When ZrTe (zirconium monotelluride) [P-6m2] is calculated with r2SCAN+D4, the formation enthalpy is -1.06 eV atom⁻¹.
When Ag3TeI [Pc] is calculated with r2SCAN+rVV10, the formation enthalpy is -0.13 eV atom⁻¹.
We ran hybrid DFT (HSE06) on CaC2O2N2 [R3c] and found that its formation enthalpy is -1.28 eV atom⁻¹.
We ran DFT (r2SCAN) on CaPdGa [Pnma] and found that its formation enthalpy is -0.77 eV atom⁻¹.
When LiCuTe [P4/nmm] is calculated with r2SCAN+rVV10, the formation enthalpy is -0.58 eV atom⁻¹.
We ran DFT (LDA) on ScAl2 [I41/amd] and found that its formation enthalpy is -0.47 eV atom⁻¹. Experiment gives ScAl2 (Fd-3m) a formation enthalpy of -141.6 kJ/mol (reaction calorimetry).
We ran DFT (r2SCAN) on YSc2ZrN4 [R3m] and found that its formation enthalpy is -2.06 eV atom⁻¹.
When Sn3CaGeTe5 [Cm] is calculated with r2SCAN+rVV10, the formation enthalpy is -0.53 eV atom⁻¹.
We ran DFT (r2SCAN) on Tm2CaS4 [Pnma] and found that its formation enthalpy is -2.43 eV atom⁻¹.
When MgK2P [P4/nmm] is calculated with r2SCAN+rVV10, the formation enthalpy is -0.55 eV atom⁻¹.
We ran r2SCAN+rVV10 on AlBe2AsSe2 [Imm2] and found that its formation enthalpy is -0.77 eV atom⁻¹.
When BaOs4As12 [Im-3] is calculated with DFT (r2SCAN), the formation enthalpy is -0.37 eV atom⁻¹.
We ran PBE0 on CdV2O6 (cadmium metavanadate) [C2/m] and found that its formation enthalpy is -2.20 eV atom⁻¹.
When TiP2 [P4/nmm] is calculated with DFT (r2SCAN), the formation enthalpy is -0.84 eV atom⁻¹.
We ran DFT (r2SCAN) on Rb2OTe [P31m] and found that its formation enthalpy is -1.43 eV atom⁻¹.
We ran DFT (PBE) on Be2Pd2Ni [I4/mmm] and found that its formation enthalpy is -0.47 eV atom⁻¹.
We ran DFT (r2SCAN) on PbSnO3 [R3c] and found that its formation enthalpy is -1.57 eV atom⁻¹.
When HfTaMo [Imma] is calculated with DFT (PBEsol), the formation enthalpy is -0.11 eV atom⁻¹.
We ran DFT (r2SCAN) on CdNi3H [Pm-3m] and found that its formation enthalpy is 0.04 eV atom⁻¹.
When YTaO4 [Cmc21] is calculated with DFT (r2SCAN), the formation enthalpy is -3.47 eV atom⁻¹. As measured, YTaO4 (M' monoclinic, P2/c) has a formation enthalpy of -2067 kJ/mol, or -3.571 eV/atom (powder, 298 K, oxide melt solution calorimetry with literature oxide enthalpies).
We ran DFT (r2SCAN) on Nb9S [Amm2] and found that its formation enthalpy is -0.21 eV atom⁻¹.
When SnMg2S4 [Pnma] is calculated with DFT (r2SCAN), the formation enthalpy is -1.16 eV atom⁻¹.
We ran optB86b-vdW on Ba2MoO5 [P4mm] and found that its formation enthalpy is -2.70 eV atom⁻¹.
When LiGeI3 [Imm2] is calculated with r2SCAN+rVV10, the formation enthalpy is -0.70 eV atom⁻¹.
We ran DFT (r2SCAN) on SnLi2As2 [Cmc2_1] and found that its formation enthalpy is -0.47 eV atom⁻¹.
When Re2CrTi [Fm-3m] is calculated with DFT (PBE), the formation enthalpy is -0.19 eV atom⁻¹.
We ran DFT (r2SCAN) on Rh2VB2 [P3_1] and found that its formation enthalpy is -0.49 eV atom⁻¹.
We ran DFT (r2SCAN) on Cu4H [Pm-3m] and found that its formation enthalpy is 0.11 eV atom⁻¹.
We ran optB86b-vdW on KNbB2O6 [R-3] and found that its formation enthalpy is -2.62 eV atom⁻¹.
When BaRbAs [P6_3/mmc] is calculated with r2SCAN+rVV10, the formation enthalpy is -0.99 eV atom⁻¹.
We ran vdW-DF-cx on TaHg2S2 [R-3m] and found that its formation enthalpy is -0.67 eV atom⁻¹.
We ran r2SCAN+rVV10 on Sr2PBr [R-3m] and found that its formation enthalpy is -1.83 eV atom⁻¹.